Q: What does WC give for trigonal ordered In₀.₂₅Al₀.₇₅P₀.₅Sb₀.₅ (P3m1) (remark: doubtful: the gap is so narrow that the bands may be inverted)?
A: The conduction-band effective mass is 0.21 m_e.

Q: What does PBEsol+SOC give for MgLa2InN (P4/mmm) (remark: doubtful: it includes the strain energy of another functional's geometry)?
A: The heat of formation is -0.80 eV per atom.

Task: estimate the HSE06 result for CuAl4GaO8 (R3m).
Answer: computed band gap 2.29 eV

Task: estimate the CAM-B3LYP result for tetragonal Tl₂MnSnSe₄ (I4̄2m).
Answer: volume per atom 30.0 Å3/atom

Task: estimate the PBEsol result for monoclinic LaHTe₂ (P2₁/m) (remark: doubtful).
Answer: directionally averaged hole effective mass (harmonic mean) 0.641 m_e

Q: What does SCAN+rVV10 give for C3Si5 (I-42m)?
A: The volume per atom is 12.4 Å3/atom.

Q: What does rMS-RPBEl give for Co3N (P6322)?
A: The volume per atom is 9.5 Å3/atom.

Task: estimate the PBEsol result for monoclinic Ba₂N₂Te (C2/m).
Answer: heat of formation -1.04 eV per atom

Q: What does LDA give for trigonal ordered CdBeSe₀.₅Te₁.₅ (P3m1)?
A: The computed lowest direct bandgap is 0.636 eV.

Task: estimate the r2SCAN result for tetragonal ordered GaP₀.₂₅As₀.₇₅ (P4̄m2).
Answer: heat of formation -0.47 eV per atom

Q: What does r2SCAN give for orthorhombic AlB₂As₃ (Imm2) (remark: without LO-TO splitting)?
A: The highest phonon wavenumber at q = 0 (without LO–TO splitting) is 637 cm^-1.

Q: What does r2SCAN give for rhombohedral MgZrN₂ (R3̄m) (P = 5 GPa) (remark: without LO-TO splitting)?
A: The highest phonon wavenumber at q = 0 (without LO–TO splitting) is 660 cm^-1.

Task: estimate the r2SCAN result for tetragonal PbGe₂ (I4₁/amd) (in the unit cell of SnGe₂).
Answer: average distance from each atom to its closest neighbor 2.535 Å and Pb-site bond length averaged over the 4 nearest neighbours 2.655 Å

Q: What does BLYP give for monoclinic Na₃InP₂O₈ (C2/m) (remark: doubtful: it includes the strain energy of another functional's geometry)?
A: The heat of formation is -2.20 eV per atom.

Task: estimate the PBEsol result for orthorhombic ordered Sc₀.₄Ga₀.₆N (Imm2) (in the unit cell of Sc₂Al₃N₅).
Answer: lowest optical phonon frequency at Γ (imaginary shown as negative) 114.4 cm^-1, average ε_∞ 6.392 and orientationally averaged refractive index in the long-wavelength limit 2.528

Q: What does MS0 give for hexagonal ordered NaBeSb₀.₅As₀.₅ (P6̄m2) ((1,1) superlattice)?
A: The directionally averaged hole effective mass (harmonic mean) is 0.334 m_e.

Q: What does LAK give for KNaSe6At2 (R3) (remark: doubtful: it includes the strain energy of another functional's geometry)?
A: The heat of formation is -0.32 eV per atom.

Task: estimate the SOGGA result for tetragonal TiZn₂Si (P4/mmm) (remark: without LO-TO splitting).
Answer: highest phonon wavenumber at q = 0 (without LO–TO splitting) 352 cm^-1

Task: estimate the MACE-MPA-0 (machine-learned potential) result for orthorhombic RuLiO₃ (Pmmm).
Answer: volume per atom 11.8 Å3/atom

When unstrained AlSb (F-43m) is measured, the thermal conductivity is 0.56 W/(cm K) and the thermal conductivity is 57 W/(m K) (300 K, handbook value). When unstrained AlSb (zincblende, F-43m) is measured, the thermal conductivity is 0.56 W/(cm K) (300 K).
Q: What does PBEsol give for wurtzite AlSb (P6₃mc) (-1.5% isotropic strain within the (0001) plane)?
A: The lowest optical phonon frequency at Γ (imaginary shown as negative) is 43.09 cm^-1, the isotropic average of the lattice thermal conductivity tensor at 300 K is 30.52 W m-1 K-1, the κ_lat ⊥ c at 300 K is 29.85 W m-1 K-1, the lattice thermal conductivity κ_L along c at 300 K is 31.84 W m-1 K-1 and the lattice thermal conductivity (κ_xx + κ_yy + κ_zz)/3 at 300 K with one isotope per element is 31.08 W m-1 K-1.

Q: What does LDA give for triclinic Na₂PtI₂Br₄ (P1̄)?
A: The volume per atom is 27.8 Å3/atom.

Q: What does r²SCAN+D3(BJ) give for orthorhombic ordered Cd₀.₅Mg₀.₅S₀.₂₅Se₀.₇₅ (Amm2) (remark: doubtful: it includes the strain energy of another functional's geometry)?
A: The heat of formation is -1.13 eV per atom.

Q: What does PET-OMAD-S (machine-learned potential) give for orthorhombic BaPtSbGe₂ (Fmm2)?
A: The max. Γ phonon freq. (computed cell) is 221.6 cm^-1.

Task: estimate the PBEsol result for KGaGeBrCl5 (P1).
Answer: volume per atom 28.6 Å3/atom

Task: estimate the AM05 result for CoGe2 (Cmce) (+3.6% shear strain between [001] and [100]).
Answer: density of states within about 0.4 eV of the Fermi energy 0.461 states/eV per atom

Q: What does HSE06+D3(BJ) give for monoclinic Ca₂CdIBr₅ (Cm) (uniaxially strained by -1.2% along [010])?
A: The computed band gap is 3.73 eV.

Task: estimate the PBEsol result for trigonal PdAuSn₂ (P3̄m1).
Answer: resistivity ρ at 300 K 12.3 μΩ-cm

Task: estimate the rev-vdW-DF2 result for Sn8SSe3Te4 (R-3m).
Answer: heat of formation -0.40 eV per atom

Q: What does HSE06 give for orthorhombic Au₃PS₄ (Pmn2₁)?
A: The heat of formation is -0.06 eV per atom.

Q: What does PBEsol+DMFT give for orthorhombic Mn₂RhB₂ (Cmmm) (+4.5% shear deformation between [010] and [001])?
A: The long-time d-shell moment in the paramagnet (maximum over sites) is 2.354 μB and the largest instantaneous d-shell moment m_inst is 2.875 μB.

Q: What does PBEsol give for rhombohedral Mg₂Cd₄ZnTe₇ (R3m)?
A: The directionally averaged hole effective mass (harmonic mean) is 0.244 m_e, the G_H is 14.01 GPa, the Hill-averaged Young's modulus is 37.67 GPa, the elastic stiffness coefficient c11 is 62.59 GPa and the elastic stiffness coefficient c12 is 30.73 GPa.

Q: What does HSE06 give for rhombohedral RbNa₂P (R3̄m)?
A: The computed lowest direct bandgap is 0.733 eV.